According to PBEsol, a (110)-oriented film of strontium monosulfide (about 8 Å thick) has an a-axis lattice constant of 4.226 angstrom, a b lattice parameter of 5.976 angstrom, a mean nearest-neighbor separation of 2.864 angstrom and a z_max − z_min of the atomic positions of 6.252 angstrom.

According to PBEsol, substitutional As on the Sn site in SnGe4Si (P1) (1 in 6) has an a-axis lattice constant of 6.651 angstrom, a b lattice parameter of 7.055 angstrom, a unit cell dimension c of 7.052 angstrom, a mean dopant–neighbour distance over the 4 closest atoms of 2.551 angstrom and a change in cell volume per atom of -0.548 %.

At the PBEsol level, CaF2-type cobalt disilicide shows an a-axis lattice constant of 5.327 angstrom, a density of 5.059 g/cc, a mean nearest-neighbor separation of 2.306 angstrom and a minimum nearest-neighbour distance of 2.306 angstrom. In experiments on CoSi2 (Fm-3m), a = 5.364 Å (cubic) and the density is 4.95 g/cm³ (cubic).

At the PBEsol level, Zn substituting for Cu in CsCuO2 (Cmcm) (12.5% Zn) shows an a-axis lattice constant of 5.236 angstrom, a b lattice parameter of 12.04 angstrom, a unit cell dimension c of 5.486 angstrom, a mean dopant–neighbour distance over the 4 closest atoms of 1.903 angstrom and a change in cell volume per atom of 0.669 %.

At the r2SCAN+D3(BJ) level, substitutional Sb on the Te site (site 1 of 2) in W4S3Se3Te2 (P3m1) (1 in 6) shows an a-axis lattice constant of 3.290 angstrom, a unit cell dimension c of 26.27 angstrom, a mean dopant–neighbour distance over the 3 closest atoms of 2.777 angstrom and a change in cell volume per atom of -0.530 %.

At the r2SCAN level, Ti3O (P-31c) shows an a-axis lattice constant of 5.133 angstrom and a unit cell dimension c of 9.466 angstrom. As measured, it has a = 5.141, c = 9.533 Å (298 K).

According to PBEsol, GaAlBi2 (P-4m2) has an a-axis lattice constant of 4.480 angstrom, a unit cell dimension c of 6.340 angstrom, a density of 6.715 g/cc, a mean nearest-neighbor separation of 2.743 angstrom and an average distance between Bi and its 4 nearest neighbours of 2.744 angstrom.

At the r2SCAN+D3(BJ) level, titanium trisulphide (P21/m) shows an a-axis lattice constant of 4.980 angstrom, a b lattice parameter of 3.396 angstrom and a unit cell dimension c of 8.781 angstrom. Measurements on it find a = 4.948, b = 3.379, c = 8.748 Å (single crystal, single-crystal X-ray diffraction, on the paper's own axes).

According to PBEsol, substitutional Li on the Zn site in zinc thioindate (I41/amd) (1 in 4) has an a-axis lattice constant of 7.469 angstrom, a unit cell dimension c of 10.68 angstrom, a mean dopant–neighbour distance over the 4 closest atoms of 2.415 angstrom and a change in cell volume per atom of 0.458 %.

According to PBE+D3(BJ), Bi5SbTe9 (Cm) has an a-axis lattice constant of 7.553 angstrom, a b lattice parameter of 13.08 angstrom, a unit cell dimension c of 10.38 angstrom, a density of 7.726 g/cc, a mean nearest-neighbor separation of 3.069 angstrom and a lattice parameter β (conventional cell) of 104.0 degrees.

At the rev-vdW-DF2 level, substitutional Cr on the Mo site (next to 3 S and 3 Se) in Mo2S3Se (P3m1) (12.5% Cr) (remark: doubtful) shows an a-axis lattice constant of 3.187 angstrom, a unit cell dimension c of 12.47 angstrom, a mean dopant–neighbour distance over the 6 closest atoms of 2.390 angstrom and a change in cell volume per atom of -1.105 %.

At the PBE level, copper diphosphide (P21/c) shows an a-axis lattice constant of 5.827 angstrom, a b lattice parameter of 4.846 angstrom, a unit cell dimension c of 7.569 angstrom, a density of 4.226 g/cc, a mean nearest-neighbor separation of 2.236 angstrom and a lattice parameter β (conventional cell) of 112.6 degrees. Measurements on it find a = 5.8, b = 4.806, c = 7.526 Å (X-ray diffraction, on the paper's own axes) and a density of 4.2 g/cm³.